DFT results

According to r²SCAN+D3, defect chalcopyrite cadmium indium telluride has a calculated minimum direct energy gap of 1.38 eV. When it is measured, the smallest direct gap is 1.25 eV.

According to r2SCAN, CsCl-type LaAg has a heat of formation of -0.26 eV/atom.

At the SCAN level, B1 lead telluride shows a heat of formation of -0.38 eV/atom. In the lab, it shows a formation enthalpy of -70.6 kJ/mol, or -0.366 eV per atom (at 298 K).

According to LAK, rock-salt MgS (Fm-3m) has an isotropic shear modulus of 58.0 GPa, an effective isotropic Young modulus Y of 140 GPa, an effective isotropic Poisson ratio of 0.211, an elastic modulus C11 of 147 GPa, an elastic modulus C12 of 48.0 GPa and an elastic modulus C13 of 48.0 GPa.